DFT results

Calculations on a neutral Cl vacancy in Ba3In2O5Cl2 [I4/mmm] (24-atom cell) with hybrid DFT (HSE06) yield a computed widest gap near the Fermi level of 1.526 eV and a computed gap between filled and empty levels of 0.000 eV. With hybrid DFT (HSE06), we obtain for InGa7Sb8 (indium gallium antimonide) [Pmm2] a computed widest gap near the Fermi level of 0.571 eV and a computed gap between filled and empty levels of 0.571 eV. With rMS-RPBEl, we obtain for substitutional iodine on the selenium site (ISe) in S4Se3Zn7 [R3] (1 out of 6) a computed widest gap near the Fermi level of 1.981 eV and a computed gap between filled and empty levels of 0.000 eV. Calculations on substitutional germanium on the arsenic site (GeAs) (site 3 of 3) in As6Ga7InP2 [Cmm2] (1 out of 12) with DFT (r2SCAN) yield a computed widest gap near the Fermi level of 0.866 eV and a computed gap between filled and empty levels of 0.000 eV. Calculations on Cs2SrCdCl6 (cesium strontium cadmium chloride) [Fm-3m] with hybrid DFT (HSE06) yield a computed widest gap near the Fermi level of 5.662 eV and a computed gap between filled and empty levels of 5.662 eV. With GW (G0W0@r2SCAN), we obtain for substitutional tin on the silicon site (SnSi) in MgO3Si perovskite (x_Sn = 12.5%) a computed widest gap near the Fermi level of 8.026 eV and a computed gap between filled and empty levels of 8.026 eV. In the lab, undoped MgO3Si (enstatite, Pbca) shows a band gap of 8.8 eV (300 K, normal-incidence specular reflectance). Calculations on substitutional germanium on the aluminum site (GeAl) (site 2 of 2) in InAlN2 (indium aluminum nitride) [P3m1] ((0001) biaxial strain ε∥ = -0.75% (ordered-cell indexing), 1 of 8 sublattice sites) with DFT (r2SCAN) yield a computed widest gap near the Fermi level of 0.598 eV and a computed gap between filled and empty levels of 0.000 eV. As measured, Al0.5In0.5N (alloy, wurtzite, P63mc) has an optical gap of 2.56 eV (film, sputtered on sapphire, degenerate n-type 10^20-10^21 cm-3, Burstein-Moss shifted). With DFT (r2SCAN), we obtain for P substituting for As in Sr5As3H [P63/mcm] (1 in 12) a computed widest gap near the Fermi level of 1.060 eV and a computed gap between filled and empty levels of 1.060 eV. With HISS, we obtain for Ba2CoLa2O12Te2 [R-3] a computed widest gap near the Fermi level of 5.015 eV, a computed gap between filled and empty levels of 5.015 eV and a largest spin moment on one atom of 2.724 μB. In the lab, Ba2CoLa2O12Te2 (R-3) shows an ordered moment of 0.63 μB (for Co, 1.6 K, powder neutron diffraction). Calculations on substitutional tungsten on the silicon site (WSi) in CdI2-type S2Si [P-3m1] (1 out of 24) with hybrid DFT (HSE06) yield a computed widest gap near the Fermi level of 1.325 eV, a computed gap between filled and empty levels of 1.325 eV, a net spin moment of the cell of 2 μB and a largest spin moment on one atom of 1.074 μB. With DFT (PBEsol), we obtain for substitutional magnesium on the aluminum site (MgAl) (site 1 of 3) in Al5As4GaSb2 [P2] (1 out of 10) a computed widest gap near the Fermi level of 0.500 eV and a computed gap between filled and empty levels of 0.000 eV. Calculations on a neutral oxygen vacancy defect (VO) (site 4 of 5) in Y6TaNbO14 (yttrium tantalum niobium oxide) [C2/m] (44-atom supercell) with DD-PBE0 yield a computed widest gap near the Fermi level of 2.385 eV, a computed gap between filled and empty levels of 1.954 eV, a net spin moment of the cell of 2 μB and a largest spin moment on one atom of 0.523 μB. With PBE0, we obtain for TiSiO4 [F-43m] a computed widest gap near the Fermi level of 6.660 eV and a computed gap between filled and empty levels of 6.660 eV. Calculations on a neutral indium vacancy defect (VIn) (site 4 of 7) in GaIn7S2Se6 [Pm] (32-atom supercell) with HSE06+D3(BJ) yield a computed widest gap near the Fermi level of 1.388 eV and a computed gap between filled and empty levels of 0.000 eV. Calculations on a neutral As-on-In antisite (site 2 of 4) in In7P3As4 [Imm2] (28-atom cell) with GW (G0W0@r2SCAN) yield a computed widest gap near the Fermi level of 0.392 eV and a computed gap between filled and empty levels of 0.392 eV. Calculations on a neutral oxygen vacancy defect (VO) (4-fold site) in Sr2Sc2O5 (strontium scandium oxide) [C2/m] (36-atom supercell) with PBE0 yield a computed widest gap near the Fermi level of 3.360 eV and a computed gap between filled and empty levels of 2.389 eV. With hybrid DFT (HSE06), we obtain for substitutional zinc on the gallium site (ZnGa) in InGaWO6 (indium gallium tungsten oxide) [P-421m] (1 out of 4) a computed widest gap near the Fermi level of 2.942 eV and a computed gap between filled and empty levels of 0.000 eV. With SCAN, we obtain for Pb4SSeTe2 [R-3m] a computed widest gap near the Fermi level of 0.780 eV and a computed gap between filled and empty levels of 0.780 eV. Calculations on substitutional selenium on the oxygen site (Se_O) in scheelite-type O4VY [I41/a] (1 out of 16) with hybrid DFT (HSE06) yield a computed widest gap near the Fermi level of 2.460 eV and a computed gap between filled and empty levels of 2.460 eV. In experiments on undoped O4VY (zircon, I41/amd), the band gap is 3.8 eV (single crystal, optical absorption and reflectance). With DFT (r2SCAN), we obtain for substitutional nitrogen on the oxygen site (NO) in Ba2UNiO6 (barium uranium nickel oxide) [Fm-3m] (1 out of 18) (remark: doubtful) a computed widest gap near the Fermi level of 0.326 eV. With DFT (r2SCAN), we obtain for a neutral sodium antisite on the tin site (NaSn) in Na2MnSnBr6 (sodium manganese tin bromide) [R3] (40-atom supercell) a computed widest gap near the Fermi level of 2.217 eV and a computed gap between filled and empty levels of 0.000 eV. With hybrid DFT (HSE06), we obtain for a neutral Cu-on-Ta antisite in SrCuTaS4 [P21/m] (28-atom cell) a computed widest gap near the Fermi level of 2.338 eV and a computed gap between filled and empty levels of 0.515 eV. With hybrid DFT (HSE06), we obtain for Se substituting for S (3-fold site) in AgAuS2 [P21/c] (3.12% Se) a computed widest gap near the Fermi level of 1.127 eV and a computed gap between filled and empty levels of 1.127 eV. Calculations on substitutional zinc on the titanium site (ZnTi) in anatase (O2Ti) (1 out of 10) with hybrid DFT (HSE06) yield a computed widest gap near the Fermi level of 3.001 eV, a computed gap between filled and empty levels of 0.482 eV, a net spin moment of the cell of 2 μB and a largest spin moment on one atom of 0.240 μB. When undoped O2Ti (anatase, I41/amd) is measured, the band gap is 3.2 eV (bulk value). Calculations on Ge5Si9Sn2 [P1] with hybrid DFT (HSE06) yield a computed widest gap near the Fermi level of 0.731 eV and a computed gap between filled and empty levels of 0.731 eV. Calculations on InGaAlP3 (indium gallium aluminum phosphide) [P21] with DFT-LDA yield a computed widest gap near the Fermi level of 1.314 eV and a computed gap between filled and empty levels of 1.314 eV. With LC-ωPBE, we obtain for a neutral K antisite on the Rb site in RbKMg2Bi2 [P4mm] (24-atom supercell) a computed widest gap near the Fermi level of 4.675 eV and a computed gap between filled and empty levels of 4.675 eV. Calculations on Pb8S5SeTe2 [P2/m] with HISS yield a computed widest gap near the Fermi level of 0.767 eV and a computed gap between filled and empty levels of 0.767 eV. With DFT (PBEsol), we obtain for substitutional bismuth on the silicon site (BiSi) (site 1 of 2) in O2Si [Ibam] (1 out of 12) a computed widest gap near the Fermi level of 3.954 eV and a computed gap between filled and empty levels of 0.513 eV. Experiment gives undoped O2Si (amorphous, fused silica) a band gap of 8.9 eV. Calculations on substitutional silicon on the germanium site (SiGe) in LiNbO3-type GeO3Zn (1 out of 8) with DD-r2SCANH yield a computed widest gap near the Fermi level of 4.902 eV and a computed gap between filled and empty levels of 4.902 eV. With HSE12s, we obtain for Ge substituting for Se in chalcopyrite AgAlSe2 [I-42d] (1 in 16) a computed widest gap near the Fermi level of 1.057 eV and a computed gap between filled and empty levels of 1.057 eV. Measurements on undoped AgAlSe2 (chalcopyrite, I-42d) find a band gap of 2.55 eV. With hybrid DFT (HSE06), we obtain for substitutional aluminum on the zinc site (AlZn) (site 2 of 3) in Hg5Zn3Te8 (mercury zinc telluride) [P1] (1 out of 6) a computed widest gap near the Fermi level of 0.404 eV and a computed gap between filled and empty levels of 0.000 eV.